Formula, Symmetry, System, experiment, Functional, Calculated bandgap [eV]
Pb2SSe, P-4m2, -, "PbS0.5Se0.5 (alloy, Fm-3m): band gap 0.33 eV (300 K)", HSE06 hybrid DFT, 1.00
Al2Ta3HfC2, P3m1, -, -, DFT (PBEsol), 0.00
ZnCd5Te6, P31m, "+2% biaxial strain in the (0001) plane, other dimensions held", -, HSEsol, 1.33
SbVAs2I2, P-6m2, -, -, DFT (PBE), 0.00
cubic perovskite ZrBaO3, -, -, band gap 5.3 eV (cubic perovskite), AM05, 3.05
Al6Zr3Hf3C10, P3m1, 10 GPa, -, DFT (PBEsol), 0.00
h-BN, -, uniaxial [1-100] strain of +1%, "unstrained BN (h-BN, P63/mmc): band gap 6.1 eV", GW (G0W0 from LDA), 4.87
GaB2As3, Imm2, "biaxial ε_∥ = +1%, (001) plane", -, r2SCAN meta-GGA, 0.75
Ga5SbSe4Te5, Cm, -, -, DFT-LDA, 0.00
PbGe2SiO8, C2, -, -, DFT (PBE), 1.71
ZnPbTe2, P-6m2, 1 GPa, -, HSE06@PBE, 0.36
GeSiO4, Cmmm, +2.4% uniaxial strain along [100], -, HSE03, 4.29